At the DFT-LDA level, SrAgTeBr [P4/nmm] shows a calculated band gap of 1.0 eV.
At the WC level, the (010) surface of monoclinic Mg₅CdS₆ [No. 12] (11.1 Å thin film) shows a calculated band gap of 1.5 eV.
In experiments on bulk LaBS3 (Pna21), the band gap is 2.9 eV (powder, diffuse reflectance). According to HISS, the (100) surface of LaBS3 [P21/m] (5.0 Å film) has a calculated band gap of 3.2 eV.
At the N12 level, orthorhombic Cd₂Hg₄Zn₆Te₃Se₉ [No. 42] shows a calculated band gap of 0.2 eV.
According to DFT (PBEsol), the (101̄0) surface of rhombohedral LaAgAl₄Ge₂ [No. 166] (3.7 Å thin film) has a calculated band gap of 0.0 eV.
According to DFT (r2SCAN), a (001) film of CoCr₂Te₄ (~12 Å thick, indexed on the ordered crystal's axes, outermost Te replaced by S) has a calculated band gap of 0.0 eV.
According to hybrid DFT (HSE06), the (101̄0) surface of hexagonal Y₆GaSn₂ [No. 189] (7.1 Å thin film) has a calculated band gap of 0.0 eV.
At the HSE03 level, a (0001) film of CoCu₄ (roughly 10 Å in thickness, corresponding to a {111} face of the cubic parent) shows a calculated band gap of 0.0 eV.
According to hybrid DFT (HSE06), ScFeO3 [Pnma] has a calculated band gap of 2.2 eV.
According to hybrid DFT (HSE06), the (0001) surface of Pt2NiCu9 [P-3m1] (6.3 Å film) has a calculated band gap of 0.0 eV.
According to DFT (PBEsol), the (001) surface of orthorhombic SrNiO₃ [No. 62] (8.0 Å thin film) has a calculated band gap of 0.0 eV.
According to HSE06@PBE, the (101) surface of NaMgSb [P4/nmm] (11.8 Å film) has a calculated band gap of 1.1 eV.
At the hybrid DFT (HSE06) level, Ti3Cu2 [I4/mmm] shows a calculated band gap of 0.0 eV.
According to hybrid DFT (HSE06), the (010) surface of monoclinic Sr₄SbBr₅ [No. 12] (9.2 Å thin film) has a calculated band gap of 1.7 eV.
According to DFT (PBEsol), the (110) surface of MgZrPtPd [F-43m] (13.7 Å film) has a calculated band gap of 0.0 eV.
At the hybrid DFT (HSE06) level, monoclinic Ca₃In₂As₄ [No. 12] shows a calculated band gap of 1.1 eV.
According to hybrid DFT (HSE06), a (110) film of PdAu₈ (parent-cubic {100} orientation, thickness of about 12 Å, with replacement of the outermost gold by lithium) has a calculated band gap of 0.0 eV.
According to hybrid DFT (HSE06), the (100) surface of tetragonal SrMg₂PtIn [No. 107] (6.6 Å thin film) has a calculated band gap of 0.0 eV.
At the DFT (PBEsol) level, the (110) surface of tetragonal Ti₄Al₅ [No. 139] (18.3 Å thin film) shows a calculated band gap of 0.0 eV.
At the optB88-vdW level, the (001) surface of orthorhombic Cr₃Co [No. 63] (8.0 Å thin film) (remark: doubtful) shows a calculated band gap of 0.0 eV.
According to hybrid DFT (HSE06), the (100) surface of GaAl4As5 [I-4m2] (6.0 Å film) has a calculated band gap of 0.9 eV.
At the hybrid DFT (HSE06) level, monoclinic BeZnS₂ [No. 8] shows a calculated band gap of 3.8 eV.
At the hybrid DFT (HSE06) level, the (001) surface of triclinic CuCo₂As₂O₈ [No. 2] (18.7 Å thin film) shows a calculated band gap of 2.7 eV.
According to hybrid DFT (HSE06), the (010) surface of orthorhombic InGa₄PAs₄ [No. 44] (8.1 Å thin film) has a calculated band gap of 1.6 eV.
According to DFT (r2SCAN), triclinic Rh₆Ni₅ [No. 2] has a calculated band gap of 0.0 eV.
At the HSEsol level, a sheet of monoclinic NbFeS₅ [No. 11] (1 layer thick) shows a calculated band gap of 0.0 eV.
At the mBEEF level, cubic SrRhAs [No. 198] shows a calculated band gap of 0.0 eV.
At the DD-PBE0 level, tetragonal CsRbPdH₄ [No. 118] shows a calculated band gap of 5.7 eV.
According to DFT (PBEsol), Cs3KNa2As2 [C2/m] (remark: doubtful: the gap is so narrow that the bands may be crossed or inverted) has a calculated band gap of 0.0 eV.
According to hybrid DFT (HSE06), the (112̄0) surface of rhombohedral Mo₂CoNiSi₂ [No. 160] (7.7 Å thin film) has a calculated band gap of 0.0 eV.
According to HISS, the (010) surface of monoclinic In₄GaPSb₄ [No. 8] (6.7 Å thin film) has a calculated band gap of 0.9 eV.
At the hybrid DFT (HSE06) level, PbSnTe2 [P4/mmm] shows a calculated band gap of 0.5 eV.